Sc2Fe2CoAl in No. 12, +1% (100) biaxial strain by PBEsol+DMFT => largest persistent d-electron local moment in the paramagnet 1.170 Bohr magnetons, largest instantaneous d-shell magnetic moment 2.047 Bohr magnetons, quasiparticle mass renormalisation 2.441
Mg3Hg3Se2Te4 in No. 156 by TASK => electron effective mass m* 0.13 m_e
Na2Li4UO6 in P-3m1 by MACE-MPA-0 (machine-learned potential) => lowest q = 0 optical phonon frequency ν_opt (minus sign if imaginary) -183.6 cm-1
TaW2S6 in No. 8, uniaxial [010] strain of +1.6% by r2SCAN+D3(BJ) => maximum distance from Ta to its first-shell neighbors 2.463 angstrom, mean transverse strain ε_trans -0.286 %
MgSn4S2Te3 in No. 139 by DFT-HSE06 => computed bandgap energy 0.27 eV
chalcopyrite ZnSnP2 in No. 122, biaxially strained by +2% in the (001) plane, cell otherwise fixed by DFT-HSE06 => computed direct gap E_g,dir 1.448 eV, median photon energy hν for optical transitions 4.869 eV, strain-induced change in total energy 8.540 meV per atom, average in-plane normal stress (+ tensile, − compressive) 3.040 GPa; vs observed: unstrained ZnSnP2 (I-42d): band gap 1.45 eV (298 K)
NaBe4P3 in No. 166 by SCAN+rVV10 => electron effective mass m* 0.34 m_e
Ti3GaVSe8 in R3m by PBEsol+DMFT => largest persistent d-electron local moment in the paramagnet 2.018 Bohr magnetons, largest instantaneous d-shell magnetic moment 2.505 Bohr magnetons
Mn3Co2PtNi2 in Fmmm by DFT-HSE06 (remark: doubtful: the cell isn't fully relaxed) => magnetic moment 2.24 μ_B/atom
CuNbO3 in P21/c by DFT-r2SCAN => computed direct gap E_g,dir 0.939 eV; vs observed: CuNbO3 (C2/m): smallest direct gap 2.09 eV (powder, diffuse reflectance)
CrPt3 in No. 139, FM configuration by TM => magnetic moment 0.52 μ_B/atom; vs observed: CrPt3 (Cu3Au type, Pm-3m): saturation moment per atom 0.545 μB (0 K, ordered state)
CaYB2S6 in No. 148, under 1.5 GPa by DFT-r2SCAN => ΔV/V -2.924 %
MgHfO3 in R-3 by DFT-PBEsol => formation enthalpy -3.29 eV atom⁻¹
TiW2Mo4Al in No. 160, uniaxial [0001] strain of -1% by EAM (force field) => atomic volume 16.2 A^3/atom
C3F6 in No. 2, under 2 GPa by r2SCAN+D3(BJ) (remark: without LO-TO splitting) => ω_max(Γ) 1824 cm-1
calcium ferrite-type CaAl2O4 in No. 62 by DFT-HSE06 => electron effective mass m* 0.81 m_e